DFT results

compound  symmetry  system  method  remark  result  measured
monoclinic AlGaIn2Sb4  #6  under biaxial strain of -1.6% in the (100) plane  PBEsol  -  distance from Sb to its farthest first-shell neighbor 2.812 angstrom; ε⊥ (normal to the (100) plane) 1.615 %  -
tetragonal MoTaC2  #123  -  LAK  -  density of states within about 0.2 eV of the Fermi energy 0.456 states/eV per atom; mean magnitude of the group velocity on the Fermi surface 7.049 10⁵ m/s  -
D019 SnV3  -  pressure: 2 GPa  PET-OMat-S (machine-learned potential)  -  V/N 15.4 Å³/atom  SnV3 (P63/mmc) at ambient pressure: volume 15.99 Å³/atom (diffraction)
K6ZnSe4  P63mc  -1.5% biaxial strain in the (0001) plane  PET-OMat-S (machine-learned potential)  -  energy relative to the unstrained structure 1.766 meV per atom; avg. in-plane stress (+ = tension) -0.574 GPa  -
monoclinic ordered AlP0.875As0.125  #8  under biaxial strain of -1% in the (010) plane  PBEsol  -  length of lattice vector a 13.21 angstrom; unit cell dimension b 3.897 angstrom; c lattice constant 13.27 angstrom; calculated density 2.502 g/cm³; mean nearest-neighbour distance 2.307 angstrom; minimum first-shell distance around Al 2.359 angstrom  -
trigonal Ga2In2SSe3  #156  -  PBE+D3(BJ)  -  length of lattice vector a 3.852 angstrom; c lattice constant 16.17 angstrom; calculated density 5.100 g/cm³; mean nearest-neighbour distance 2.542 angstrom; minimum first-shell distance around In 2.619 angstrom; distance from In to its farthest first-shell neighbor 2.625 angstrom  -
fcc iridium  #225  -  r²SCAN  -  V/N 14.3 Å³/atom  volume 14.15 Å³/atom (diffraction)
monoclinic ZnCd2Te3  #8  [001] axis strained uniaxially by -0.5%  BLYP+D3  -  orientationally averaged effective hole mass (harmonic average) 0.159 m_e; energy relative to the unstrained structure 0.094 meV per atom; uniaxial tensile stress (negative in compression) -0.178 GPa  -
NbS2  P42/mnm  -  LDA  -  V/N 19.5 Å³/atom  -
trigonal ordered In0.25Ga0.75N  #156  uniaxial ε_[0001] = -3%, ε⊥ = 0  PBE+D3(BJ)  -  theoretical band-gap energy 1.07 eV  In0.25Ga0.75N (alloy, wurtzite, P63mc): band gap 2.71 eV (film, spectroscopic ellipsometry)
hexagonal Co4DyB  #191  -  PBE  -  V/N 12.3 Å³/atom  -
Mn2PdNi5  Pmmm  -  PET-OMat-S (machine-learned potential)  without LO-TO splitting  maximum zone-center phonon frequency (no LO-TO splitting) 274 1/cm  -
monoclinic lithium tellurite  #9  -  LDA  doubtful  orientationally averaged effective hole mass (harmonic average) 2.117 m_e  -
tetragonal AgPt  #123  -  PET-OMAD-S (machine-learned potential)  -  V/N 15.7 Å³/atom  -
TiHfSi  P63/mmc  +2.4% biaxial strain in the (0001) plane, other dimensions held  PET-OMAD-S (machine-learned potential)  -  energy relative to the unstrained structure 19.49 meV per atom; avg. in-plane stress (+ = tension) 7.549 GPa  -
CdMg3Se2Te2  Pm  -  PBEsol  -  calculated density 4.136 g/cm³; mean nearest-neighbour distance 2.631 angstrom; length of lattice vector a 7.601 angstrom; unit cell dimension b 4.400 angstrom; c lattice constant 7.616 angstrom; angle between the a and c axes of the conventional cell 109.4 °  -